Calculated properties

BaZrO3 (I4/mcm, tetragonal)
functional: rigid-ion Morse (force field)
volume per atom: 14.8 Å3/atom
expt.: BaZrO3 (Pm-3m): volume 14.73 Å³/atom (diffraction)

ordered InTe0.5Se0.5 (R3m, rhombohedral)
functional: PET-OMAD-S+D3(BJ) (machine-learned potential)
volume per atom: 30.0 Å3/atom

Fe2CoPd (Cmmm, orthorhombic)
functional: MACE-MPA-0 (machine-learned potential)
volume per atom: 12.9 Å3/atom

ordered Ge0.25Si0.75O2 (C2, monoclinic)
functional: PBE
volume per atom: 15.4 Å3/atom

SrCaC2O6 (Pmc21)
functional: PBE
volume per atom: 12.8 Å3/atom
expt.: volume 12.24 Å³/atom (diffraction)

fcc Ir (Fm-3m)
functional: PBE
volume per atom: 14.4 Å3/atom
expt.: volume 14.15 Å³/atom (diffraction)

L10 MnNi, at p = 3 GPa
functional: MEAM (force field)
volume per atom: 11.5 Å3/atom
expt.: MnNi (P4/mmm) at ambient pressure: volume 11.89 Å³/atom (diffraction)

ZnGeN2 (P3m1, trigonal), +1.6% isotropic strain within the (10-10) plane
functional: revPBE+D3(BJ)
volume per atom: 11.9 Å3/atom
expt.: unstrained ZnGeN2 (Pna21): volume 11.40 Å³/atom (diffraction)

willemite-II Si3N4 (I-43d, cubic), -1% isotropic strain within the (001) plane
functional: PBEsol
volume per atom: 9.5 Å3/atom
expt.: unstrained Si3N4 (P63/m): volume 10.39 Å³/atom (150 K, diffraction)

tetragonal La2CoO4 (I4/mmm, tetragonal), spin polarization neglected
functional: PBEsol
volume per atom: 12.7 Å3/atom
expt.: La2CoO4 (Cmce): volume 13.50 Å³/atom (diffraction)

ordered Al0.5Ga1.5O3 (R3, rhombohedral)
functional: PET-OMAD-S (machine-learned potential)
volume per atom: 9.4 Å3/atom

CoPdNi2Si2Ge2 (Pm, monoclinic)
functional: PET-OMat-S (machine-learned potential)
volume per atom: 13.5 Å3/atom